DFT results

r2SCAN+rVV10 predicts that the (10-17) surface of Sc8N5 [R-3m] has a specific surface energy of 1.84 J m⁻².

r2SCAN+rVV10 predicts that the (010) facet of Ba1 Bi1 N1 O5 [Cm] (remark: perhaps lowered by a distortion) has a specific surface energy of 1.26 J m⁻².

r2SCAN meta-GGA gives the (10-10) facet of Ca2 P3 Pd6 [P-62m] a specific surface energy of 1.03 J m⁻².

r2SCAN meta-GGA gives the (111) facet of Al2 Ti1 Zn1 [P4/mmm] a work function of 4.56 eV.

HSE06 hybrid DFT gives Er2Sn2O7 [Fd-3m] (remark: 4f levels left out) a calculated smallest direct band-gap energy E_g,dir of 4.55 eV and a calculated E_g^SOC of 4.53 eV.

r2SCAN+U+rVV10 gives C2 Cu1 F6 O6 S2 [P-1] a volume of 12.2 Å^3/atom. Experimentally, C2 Cu1 F6 O6 S2 (P-1) has a volume of 13.02 Å³/atom (diffraction).

r2SCAN+rVV10 predicts that the (101) facet of Ag2 Se1 [P212121] has an E_vac − E_VBM of 5.43 eV.

r2SCAN+rVV10 gives the (010) facet of B4 Ba2 S13 Sr5 [C2/c] a specific surface energy of 0.37 J m⁻².

DD-r2SCANH with spin-orbit coupling gives Ba2Ta2O7 [Imma] a calculated E_g of 5.18 eV.

r2SCAN meta-GGA gives the (131) surface of Nb5Ru [Cmmm] a r2SCAN molecular adsorption energy of N2 of -2.88 eV.

HSE06 hybrid DFT gives Ba1 Gd2 Ni1 O5 [Immm] a calculated E_g of 3.57 eV.

r2SCAN+rVV10 gives CaCu6Ge2 [I4/mmm] a formation enthalpy of -0.18 eV/atom.